B2 CoFe, 1.5 GPa by PBE -> electronic density of states near the Fermi level (within about 0.2 eV) 0.603 states/eV per atom, mean carrier speed at the Fermi energy 4.446 10⁵ m/s, spin polarization P close to the Fermi level -50.24 %, maximum local spin moment 2.917 μB [measured: CoFe (Pm-3m) at ambient pressure: ordered moment = 2.9 μB (for Fe, ordered alloy, neutron diffraction and magnetometer)]
MoSTe (R3m) by GW (G0W0@PBE) -> theoretical E_g (direct) 1.855 eV
beta-Sn3N4 (P63/m), -2% uniaxial strain along [0001] by LAK -> theoretical electronic band gap 0.86 eV [measured: unstrained Sn3N4 (γ, spinel, Fd-3m): band gap = 1.6 eV (direct, approximate)]
VNbC2 (P4/mmm) by WC -> theoretical electronic band gap 0.00 eV
Pb3Zn2SeTe4 (C2/m), under uniaxial strain of +1.6% in the [100] direction by r2SCAN -> V/N 32.6 Å³ per atom
BiSb3Se6, ultrathin sheet by LAK -> E_vac − E_CBM 4.69 eV
W2Mo2SeTe7 (Pm) by PBE+D3(BJ) -> a-axis lattice constant 6.283 angstrom, b-axis length 3.452 angstrom, unit cell dimension c 13.36 angstrom, ρ 8.821 g cm⁻³, mean distance to the closest neighbouring atom 2.693 angstrom, conventional-cell β 95.51 deg
HfNF (F-43m), under uniaxial strain of -3.6% in the [111] direction by PBE -> V/N 11.5 Å³ per atom
Zn2Mn3O5 (I4/mmm) by MACE-MPA-0 (machine-learned potential) -> arithmetic mean of the Voigt and Reuss shear moduli 53.11 GPa, Hill Young's modulus E_H 143.9 GPa, stiffness matrix element C11 247.4 GPa, stiffness matrix element C12 99.49 GPa, stiffness matrix element C13 142.8 GPa, stiffness matrix element C33 216.6 GPa
Nb3Cr3Ga2 (Pmm2) by PET-OMat-S (machine-learned potential) (remark: without LO-TO splitting) -> ω_max(Γ) 302 1/cm
HfCo6Ge6 (P6/mmm), -1.2% biaxial strain in the (0001) plane by PBEsol -> V/N 12.5 Å³ per atom
InAlPAs (P3m1), under biaxial strain of -0.8% in the (0001) plane by PBE -> ε_zz (z normal to the (0001) plane) 0.387 %
LiBO2 (P21/c), at 6 GPa by HSE06@PBE -> theoretical electronic band gap 8.03 eV [measured: LiBO2 (P21/c) at ambient pressure: optical gap = 7.56 eV (vacuum-UV transmission cutoff)]
K2TaSbO6 (P4/mmm) by MACE-MPA-0 (machine-learned potential) (remark: without LO-TO splitting) -> ω_max(Γ) 771 1/cm
Sr2H2ClBr (P4mm) by rev-vdW-DF2 -> conduction-band effective mass 0.53 m0
cubic perovskite lead metastannate by rVV10 -> arithmetic mean of the Voigt and Reuss shear moduli 81.84 GPa, Hill Young's modulus E_H 207.8 GPa, stiffness matrix element C11 270.8 GPa, stiffness matrix element C12 89.72 GPa, stiffness matrix element C44 76.51 GPa
CuIn4 (I4/mmm), under uniaxial strain of +3% in the [001] direction by AM05 -> theoretical electronic band gap 0.00 eV
GeSi2 (C2/m) by PBEsol -> lowest Γ-point phonon frequency excluding acoustic modes (imaginary reported as negative) 96.78 1/cm
MgZnSi2O6 (R3) by SevenNet-0 (machine-learned potential) -> lowest Γ-point phonon frequency excluding acoustic modes (imaginary reported as negative) 145.5 1/cm
4H-silicon carbide, under uniaxial strain of +2% in the [11-20] direction by GW (G0W0@PBE) -> theoretical electronic band gap 2.84 eV [measured: unstrained SiC (4H, P63mc): band gap = 3.26 eV (300 K)]
TiNb4VN6 (Pmm2) by PBEsol -> electronic density of states near the Fermi level (within about 0.4 eV) 0.528 states/eV per atom
germanium monoselenide, ultrathin sheet, in-plane ε_xx = ε_yy = -1.5% by HSE06 -> VBM depth below vacuum 4.54 eV
fluorite-type Al2Cu by LDA -> electronic density of states near the Fermi level (within about 0.2 eV) 0.281 states/eV per atom, mean carrier speed at the Fermi energy 11.50 10⁵ m/s
Fe5Co3 (Im-3m) by WC -> total magnetic moment per atom 2.26 μB/atom